Computed values

r²SCAN gives TaMoN2 (Pmm2) a density of states within about 0.2 eV of the Fermi energy of 0.382 states/eV per atom and a ⟨vF⟩ of 4.501 10⁵ m/s.
PBE+D3(BJ) gives HfCl4 (P2/c) a mean atomic volume of 27.3 Å3/atom. Measurements on it find a volume of 27.35 Å³/atom (diffraction).
r²SCAN gives AlScYN3 (P3m1) a calculated smallest valence-to-conduction band gap at the same k-point of 1.957 eV.
GGA-PBE predicts that FeCo (Cmmm) (at p = 4 GPa) has a total magnetic moment per atom of 2.18 μ_B/atom. Experimentally, FeCo (CuZn type, Pm-3m) at ambient pressure has a saturation moment per atom of 2.35 μB (0 K, ordered state).
GGA-PBEsol gives ordered InGa0.5Al0.5O3 (Cm) (+1% equibiaxial strain in (001)) a direction-averaged hole mass mh (harmonic mean) of 2.622 mₑ, an energy difference ΔE with respect to the unstrained lattice of 1.447 meV atom⁻¹ and an average in-plane stress (tensile positive) of 2.218 GPa.
LDA predicts that orthorhombic TaNaO3 (Pnma) has a calculated smallest valence-to-conduction band gap at the same k-point of 2.636 eV. In the lab, it shows a band gap of 4.1 eV (orthorhombic, direct).
PBE+U predicts that Cu3MnCs4F12 (Im-3m) has a maximum atom-resolved spin moment of 4.510 Bohr magnetons.
GGA-PBEsol gives Sn2CuAg5 (Pmm2) (+3% biaxial strain parallel to (001), zero out-of-plane strain) (remark: doubtful) an energy difference ΔE with respect to the unstrained lattice of 19.70 meV atom⁻¹.